DFT results

AgCu5Sn2 (Pm), +2% biaxial strain in the (100) plane / GGA-PBEsol / longest distance from Sn to its first shell of neighbours 3.057 Å / strain normal to the (100) plane -2.428 %
Ga3PAs2 (P3m1), P3m1 order with 17% unlike pairs / HSE06@PBE / theoretical band gap 1.35 eV
Al4P2AsSb (Cm, no. 8), ε = +3% along [010], all other strain components zero / PBE0@PBE / theoretical smallest direct gap 2.292 eV
LiAgTaNbO6 (R3, no. 146) / PW91 / theoretical band gap 2.13 eV
Hf7Nb2 (P-6m2) / optB86b-vdW / density of states within about 0.2 eV of the Fermi level 1.016 states/eV per atom
SiC (P-6m2) / PET-OMat-S (machine-learned potential) / volume 9.1 Å³ per atom [experimental value: SiC (R3m): volume = 10.33 Å³/atom (diffraction)]
Cd3Hg3Zn2Se8 (Cmm2, no. 35) / GGA-PBEsol / formation energy -0.45 eV per atom
ScPb2NbO6 (Amm2, no. 38), ε_biax = -1% in the (001) plane / GGA-PBEsol / energy relative to the unstrained cell 2.465 meV/atom / mean in-plane stress, positive in tension -2.633 GPa
CaCdZnSb2 (P3m1, no. 156) / GGA-PBEsol / volume 26.3 Å³ per atom
Bi2FeAlO6 (R3) / RPBE / largest spin moment on one atom 4.023 μB
WTiV2O8 (C2/m, no. 12), uniaxially strained by +4.5% along [100] / GGA-PBE / lattice constant a 9.792 Å / lattice constant b 5.826 Å / lattice constant c 4.554 Å / density 5.902 g/cm³ / mean distance to the nearest neighbour 1.959 Å / shortest distance from V to its first shell of neighbours 1.953 Å
ZrTi3Si3Ge (Pm, no. 6), ε_biax = -0.8% in the (001) plane / GGA-PBEsol / lattice constant a 5.041 Å / lattice constant b 3.656 Å / lattice constant c 6.684 Å / density 5.280 g/cm³ / mean distance to the nearest neighbour 2.510 Å / shortest distance from Zr to its first shell of neighbours 2.602 Å